DFT results

Calculations on a (001) film of MgO (about 8 Å thick, with Cd for the outermost Mg) with WC (remark: doubtful: the pseudopotential, basis or grid may have caused an error) yield a work function of 3.25 eV.
Calculations on NaLi2TlTe3 [P4/mmm] with DFT (PBEsol) (remark: doubtful: the cell and its end members may not have kept one structure) yield an energy of mixing from Li3TlTe3 and Na3TlTe3 in the Pm-3m structure of 3.632 meV/atom.
Calculations on a neutral Si vacancy in Pt2Si [I4/mmm] (24-atom cell, Pt-rich) with DFT (PBE) (remark: doubtful: it includes the strain energy of another functional's geometry) yield a formation energy of 0.17 eV.
With r2SCAN meta-GGA, we obtain for Mo2Co2Ni(110) [I4/mmm] (7.4 Å thick) a density of states within about 0.2 eV of the Fermi level of 0.928 states/eV per atom, a spin polarisation near the Fermi level of -35.52 % and a largest spin moment on one atom of 1.748 μB.
With AM05, we obtain for a Sn substitutional on Si in Co2CrSi Heusler alloy (1/8 substitution) (remark: doubtful: the smearing may have much effect on the result) a net spin moment of the cell of 32.13 μB.
With MACE-MPA-0 (machine-learned potential), we obtain for Pd2Ni5IrSi8 [Cm] a shear modulus (Hill average) of 71.24 GPa, a Young's modulus (Hill average) of 186.4 GPa, a highest zone-centre vibration of the computed cell of 378.0 cm⁻¹ and an energy of mixing from PdNi3Si4 and PdIr3Si4 in the Pm structure of 1.952 meV/atom.
Calculations on Cd4ZnS5 [Cm] with DFT (PBEsol) yield a mean distance from S to its 4 nearest neighbours of 2.480 Å.
With r2SCAN meta-GGA, we obtain for monoclinic Li2MnO3 a calculated widest gap near the Fermi level of 2.730 eV and a calculated gap between filled and empty levels of 2.730 eV. In the lab, it shows an optical gap of 2.03 eV (roughly, at an unstated temperature, from the optical absorption edge).
Calculations on CdZnTe2(11-20) [P3m1] (13.3 Å thick) with PBE0@PBE yield an electron affinity of 3.22 eV.
With DFT (PBEsol), we obtain for CdZnSe2 [R3m] a formation energy of -0.59 eV/atom.
Calculations on the (11-20) surface of Ga3Al2As2Sb3 [R3m] (6.4 Å film) with DFT (PBE) yield a mean distance to the nearest neighbour of 2.577 Å, a distance between the film's outermost nuclei of 4.992 Å and a shortest distance between two atoms of 2.445 Å.
With DFT (PBEsol), we obtain for a 2D form of AlS an ionization energy of 6.21 eV.
With GFN1-xTB (tight binding), we obtain for Al4P3Sb [Pmm2] a volume of 22.1 Å³/atom.
Calculations on TiAs(11-20) [P63/mmc] (7.2 Å thick) with DFT (PBEsol) yield a density of states within about 0.4 eV of the Fermi level of 0.789 states/eV per atom.
Calculations on Al6As2PSb3 [P31m] with DFT (PBE) yield a volume of 26.2 Å³/atom.
With DFT (PBE), we obtain for Pt2GeSi(100) [Pmn21] (5.4 Å thick) a work function of 4.75 eV.
With DFT (PBE), we obtain for a Cl substitutional on O (site 2 of 4) in libethenite HCu2PO5 (1/20 substitution) (remark: doubtful) a substitution energy of 1.24 eV.
With DFT (PBE), we obtain for a (100) thin film of WMoSi4 (film thickness ca. 9 Å, Miller indices {110} referred to the underlying tetragonal lattice) a lattice constant a of 4.558 Å, a lattice constant b of 7.870 Å, a mean distance to the nearest neighbour of 2.541 Å and a height between the outermost atoms of 6.883 Å.
Calculations on HfMoO5(100) [Pmn21] (7.7 Å thick) with DFT (PBEsol) yield a surface energy of 0.30 J/m2.
With AM05, we obtain for Ga substituting for Si in TaSiAs [P4/nmm] (1 in 8) a density of states within about 0.4 eV of the Fermi level of 0.239 states/eV per atom.
With MACE-MPA-0 (machine-learned potential), we obtain for a neutral Zn interstitial in MnZnS2 [Cm] (32-atom cell, from the pure elements) a formation energy of 0.72 eV.
With HSE06@PBE, we obtain for BaSrO2(110) [P4/mmm] (5.4 Å thick) an ionization energy of 4.09 eV.
With SevenNet-l3i5+D3(BJ) (machine-learned potential), we obtain for Sn3SiO8 [C2/m] a volume of 11.1 Å³/atom.
Calculations on the neutral Cu interstitial in CsRbPdCl6 [F-43m] (calculated in a cell of 36 atoms) with r2SCAN meta-GGA yield a largest shift of a host atom of 0.503 Å.
Calculations on an In substitutional on Zn (site 1 of 2) in 4H-ZnS [P63mc] (1/16 substitution) with MACE-MPA-0 (machine-learned potential) yield a substitution energy of 0.78 eV.
With DFT-LDA, we obtain for C40 NbSi2(0001) [P6222] (4.4 Å thick) a work function of 4.57 eV. Experiment gives NbSi2 (P6222) a work function of 4.34 eV.
Calculations on a 2D form of LiO4Br with DFT (PBEsol) yield an ionization energy of 8.30 eV.
With PW91, we obtain for a 2D form of GaTe a calculated widest gap near the Fermi level of 1.678 eV and a calculated gap between filled and empty levels of 1.678 eV.
With DFT (PBEsol), we obtain for the (100) surface of W3Mo2 [C2/m] (10.6 Å film) a surface energy of 3.75 J/m2.
Calculations on a neutral O interstitial in HfWO5 [Pmma] (28-atom cell, from the pure elements) with r2SCAN meta-GGA (remark: doubtful: it includes the strain energy of another functional's geometry) yield a formation energy of 0.90 eV.
Calculations on Mg2PCl(11-20) [P-6m2] (9.0 Å thick) with DFT (PBEsol) yield a mean distance to the nearest neighbour of 2.569 Å, a distance between the film's outermost nuclei of 7.489 Å and a shortest distance between two atoms of 2.532 Å.
Calculations on a neutral Y-on-Zr antisite in a sheet of YZrCl2 (calculated in a cell of 36 atoms) with r2SCAN meta-GGA (remark: doubtful) yield a density of states within about 0.4 eV of the Fermi level of 0.624 states/eV per atom.